PBEsol gives a nanosheet of ZrSSe a theoretical smallest valence-to-conduction band gap at the same k-point of 1.184 eV.
Measurements on Ag2O (Pn-3m) find a band gap of 1.46 eV (p-type). HSEsol predicts that cuprite-type Ag₂O has a theoretical smallest valence-to-conduction band gap at the same k-point of 1.195 eV.
HSE06 predicts that NaAgSe in P4/nmm (-1.5% biaxial strain in the (001) plane) has a theoretical smallest valence-to-conduction band gap at the same k-point of 1.095 eV.
LDA gives rhombohedral Ca₃WO₆ in R3̄, rhombohedral ((0001) plane strained biaxially by +1%) a theoretical smallest valence-to-conduction band gap at the same k-point of 3.197 eV.
rSCAN gives rhombohedral Ga₇Te₁₀ in R32, rhombohedral (under 2 GPa) a theoretical smallest valence-to-conduction band gap at the same k-point of 1.141 eV.
Experimentally, ZnO (P63mc) has a band gap of 3.2 eV (bulk). PBE+D3(BJ) predicts that ZnO has a theoretical smallest valence-to-conduction band gap at the same k-point of 0.807 eV.
GLLB-SC predicts that tetragonal Mg₂SnSiN₄ in I4̄, tetragonal has a theoretical smallest valence-to-conduction band gap at the same k-point of 4.205 eV.
HSE06@PBE gives bulk Janus 3R-MoSSe a theoretical smallest valence-to-conduction band gap at the same k-point of 2.220 eV.
HSE06@PBE gives ZrSi2O6 in C222 a theoretical smallest valence-to-conduction band gap at the same k-point of 6.959 eV.
vdW-DF-cx predicts that trigonal LiSbTe₂ in P3̄m1, trigonal (-2% [0001] uniaxial strain) has a theoretical smallest valence-to-conduction band gap at the same k-point of 0.675 eV.
PBE gives tetragonal SnHfO₄ in I4₁/a, tetragonal a theoretical smallest valence-to-conduction band gap at the same k-point of 3.201 eV.
HSE06 gives cubic SnZrO₃ in Pm3̄m, cubic (keeping the PbZrO₃ lattice) a theoretical smallest valence-to-conduction band gap at the same k-point of 2.691 eV.
PBE+D3(BJ) predicts that a sheet of BiSbTe3 has a theoretical smallest valence-to-conduction band gap at the same k-point of 1.128 eV.
r2SCAN gives HgZn5Se6 in Pm (+1% biaxial strain in the (001) plane) a theoretical smallest valence-to-conduction band gap at the same k-point of 1.115 eV.
PBE0@PBE gives hexagonal ordered Na₀.₅Li₀.₅S in P6₃/mmc, hexagonal a theoretical smallest valence-to-conduction band gap at the same k-point of 2.713 eV.
HSE06@PBE predicts that a nanosheet of ordered SnS₀.₅Se₀.₅ has a theoretical smallest valence-to-conduction band gap at the same k-point of 1.349 eV.
Experiment gives CaO (Fm-3m) a smallest direct gap of 6.88 eV (NaCl type, single crystal, 2 K, direct gap at X point). GW (G0W0@PBE) predicts that rock-salt CaO in Fm-3m has a theoretical smallest valence-to-conduction band gap at the same k-point of 6.194 eV.
GLLB-SC predicts that monoclinic AuAlCl₄ in C2/m, monoclinic has a theoretical smallest valence-to-conduction band gap at the same k-point of 3.290 eV.
HSE06@PBE gives orthorhombic Al₃GaSb₂As₂ in Fmm2, orthorhombic ((001) plane strained biaxially by +1.6%) a theoretical smallest valence-to-conduction band gap at the same k-point of 1.024 eV.
Experimentally, WS2 (P63/mmc) has a smallest direct gap of 1.97 eV (roughly, as the A exciton's energy, at an unstated temperature, by spectroscopic ellipsometry, on exfoliated multilayer flakes). rev-vdW-DF2 predicts that tungstenite (WS₂) in P6₃/mmc, hexagonal has a theoretical smallest valence-to-conduction band gap at the same k-point of 1.803 eV.
PBEsol gives Ca3Al2N4 in C2/c (-1% uniaxial strain along [001]) a theoretical smallest valence-to-conduction band gap at the same k-point of 2.384 eV.
In the lab, unstrained BaTiO3 (Pm-3m) shows a band gap of 3.41 eV (thermal gap from high-temperature equilibrium conductivity (above 600 C), conductivity minimum vs PO2). PBEsol predicts that cubic BaTiO₃ in Pm3̄m, cubic ((111) plane strained biaxially by -1.2%) has a theoretical smallest valence-to-conduction band gap at the same k-point of 1.800 eV.
PBE+D4 gives tetragonal CuAgCl₂ in P4̄m2, tetragonal (under 3 GPa) a theoretical smallest valence-to-conduction band gap at the same k-point of 0.182 eV.
PBE0@PBE predicts that Ta3SeI7 in P63mc has a theoretical smallest valence-to-conduction band gap at the same k-point of 1.919 eV.
In the lab, AgBr (phase not stated) at ambient pressure shows a smallest direct gap of 4.44 eV (4.2 K, exciton peak plus binding energy, optical absorption). PBE gives rock-salt AgBr in Fm-3m (at 3 GPa) a theoretical smallest valence-to-conduction band gap at the same k-point of 2.654 eV.
HSEsol gives monoclinic YGaAl₂N₄ in Pm, monoclinic a theoretical smallest valence-to-conduction band gap at the same k-point of 3.861 eV.
PBEsol predicts that trigonal SnGeSi₂O₈ in P3m1, trigonal has a theoretical smallest valence-to-conduction band gap at the same k-point of 2.573 eV.
LDA gives InGa4AlN6 in P3m1 a theoretical smallest valence-to-conduction band gap at the same k-point of 0.954 eV.
When AlSb (F-43m) is measured, the smallest direct gap is 2.2 eV (Gamma-point gap). HSE06@PBE gives wurtzite AlSb in P63mc a theoretical smallest valence-to-conduction band gap at the same k-point of 1.511 eV.
PBE+U predicts that cubic NaBaHfBiO₆ in F4̄3m, cubic has a theoretical smallest valence-to-conduction band gap at the same k-point of 1.493 eV.
PBEsol gives a nanosheet of BiSBr (both in-plane lattice constants changed by -0.75%) a theoretical smallest valence-to-conduction band gap at the same k-point of 1.850 eV.
HSE06@PBE predicts that monoclinic BaSO₃ in P2₁/m, monoclinic (keeping the PbSO₃ lattice) has a theoretical smallest valence-to-conduction band gap at the same k-point of 5.756 eV.